Computed values

When Sn5Zn2O7 in C2/m is calculated with r²SCAN, the average volume per atom is 16.4 Å^3/atom. We ran PET-OMat-S (machine-learned potential) on HfVTiN3 in P-3m1 (P-3m1 order with 33% unlike pairs) and found that its average volume per atom is 10.1 Å^3/atom. When Sr2ZrTiO6 in Amm2 is calculated with GGA-PBE, the average volume per atom is 13.7 Å^3/atom. When Ni4AuCuSn2 in Amm2 (-1% uniaxial strain along [100]) is calculated with SevenNet-l3i5 (machine-learned potential), the average volume per atom is 14.2 Å^3/atom. We ran GGA-PBEsol on YAl3N4 in Cm and found that its average volume per atom is 12.2 Å^3/atom. When Ni3AgCuIn in P-6m2 (at 2.5 GPa) is calculated with GGA-PBEsol, the average volume per atom is 13.1 Å^3/atom. We ran PET-OMAD-S (machine-learned potential) on SbNbS4 in Cmmm and found that its average volume per atom is 22.6 Å^3/atom. When NaLiTaNbO6 in C2 (-1.5% uniaxial strain along [001]) is calculated with GGA-PBE, the average volume per atom is 13.2 Å^3/atom. We ran optB88-vdW on MnNi in Amm2 (+1% uniaxial strain along [010]) and found that its average volume per atom is 11.3 Å^3/atom. In experiments on unstrained MnNi (P4/mmm), the volume is 11.89 Å³/atom (diffraction). We ran SCAN on rock salt TiC and found that its average volume per atom is 10.1 Å^3/atom. Experiment gives TiC (Fm-3m) a volume of 10.13 Å³/atom (diffraction). When Ce3TaO6Cl3 in P63/m (+2.4% biaxial strain in the (0001) plane) is calculated with GGA-PBEsol, the average volume per atom is 15.5 Å^3/atom. Experiment gives unstrained Ce3TaO6Cl3 (P63/m) a volume of 15.49 Å³/atom (diffraction). When La2GaScO6 in P4/mmm (at 20 GPa) is calculated with MACE-MPA-0 (machine-learned potential), the average volume per atom is 11.6 Å^3/atom.